1. MgSn2O3 in Pmmn, neutral O monovacancy (2-fold site), cell size N_atoms = 24: rVV10 (remark: doubtful: the moment doesn't fit the electron count, so bands are partly filled on this k-mesh) net spin moment of the cell 0.553 μB, largest spin moment on one atom 0.013 μB
2. MgPt3 in I4/mmm, neutral antisite Pt on the Mg sublattice, supercell size: 32 atoms, chemical potential limit: Mg-rich: LDA (remark: doubtful: it includes the strain energy of another functional's geometry) defect formation energy 2.9 eV
3. TlCdInBr6(11-20) in P312, 3.5 Å thick film: GGA-PBEsol surface energy 0.1 J/m²
4. MgPd2Ag in P4/mmm, neutral Ag monovacancy, vs. pure elements, 32 atoms/cell: r²SCAN+rVV10+SOC defect formation energy 1.6 eV
5. Nb3Se4 in P63/m, La replacing Nb, site fraction 1/12: r²SCAN lattice constant c 3.558 Å, mean distance from the doped site to its 8 nearest neighbours 3.056 Å, change in volume per atom 6.420 %
6. PtZn3 in I4/mmm, Pd replacing Pt, site fraction 1/9: HISS density of states within about 0.4 eV of the Fermi level 0.175 states/eV per atom
7. Li2PdBr6 in P-31m, 2D sheet, layer count 1: HSEsol computed band gap 2.3 eV
8. ScPd4Ga2Al in R-3m: r²SCAN energy of formation -0.8 eV per atom
9. CuAg3Al3 in R3: r²SCAN elastic constant C33 184.8 GPa, elastic constant C44 29.75 GPa, energy of mixing from Ag4Al3 and Cu4Al3 in the R3 structure 21.38 meV/atom, Poisson's ratio (Hill average) 0.360, longitudinal speed of sound in a polycrystal 4.621 km/s, transverse speed of sound in a polycrystal 2.161 km/s
10. Chevrel-phase Mo6BiSe8, S replacing Se (4-fold site), site fraction 1/16: HSE (remark: doubtful: the cells may differ in a second way, such as a distortion that only some of them made, so their differences needn't come from the stated change) density of states within about 0.4 eV of the Fermi level 0.302 states/eV per atom
11. FeAs4(110) in C2/m, 10.5 Å thick film: GGA-PBEsol surface energy 1.4 J/m²
12. Fe3Pt2Ni(110) in P4/mmm, 7.5 Å thick film: HSE (remark: doubtful) work function 4.7 eV
13. ordered SrS0.2Se0.8(100) in I4/mmm, 8.7 Å thick film: rMS-RPBEl electron affinity 1.6 eV
14. CoPt4Ni3 in C2/m: r²SCAN density of states within about 0.4 eV of the Fermi level 0.716 states/eV per atom, spin polarisation near the Fermi level -51.65 %, largest spin moment on one atom 2.104 μB
15. potassium hexafluorogermanate in Fm-3m: TM (remark: doubtful: it includes the strain energy of another functional's geometry) energy of formation -2.8 eV per atom [measured: K2GeF6 (P-3m1): formation enthalpy = -2603 kJ/mol (at 298 K, by solution calorimetry)]
16. InGaSTe in Pm, neutral In vacancy (next to 1 In and 3 Te), 32-atom cell: GAM (remark: doubtful) net spin moment of the cell 0.929 μB
17. LuPdAu3 in Cm: PET-OMat-S (machine-learned potential) volume 18 Å³ per atom
18. CoNi5 in P4/mmm, (101) surface, 4.8 Å film: EAM (force field) surface energy 2.1 J/m²
19. Rb2AuCl in R-3m: HSE volume 41 Å³ per atom
20. V4FeGe3 in I4/mcm: r²SCAN+rVV10 volume 13 Å³ per atom
21. NbV5CoRh in Pmm2: r²SCAN volume 14 Å³ per atom
22. CaInVF6 in P312, neutral Cu interstitial, 27-atom cell: GGA-PBEsol computed widest gap near the Fermi level 1.215 eV, computed gap between filled and empty levels 0.000 eV
23. Ag2CuSbSe4 in I-42m: rev-vdW-DF2 density of states within about 0.2 eV of the Fermi level 0.282 states/eV per atom
24. Cs3F2Cl(10-10) in P-3m1, 7.6 Å thick film: PBEsol+D3(BJ) electron affinity 0.7 eV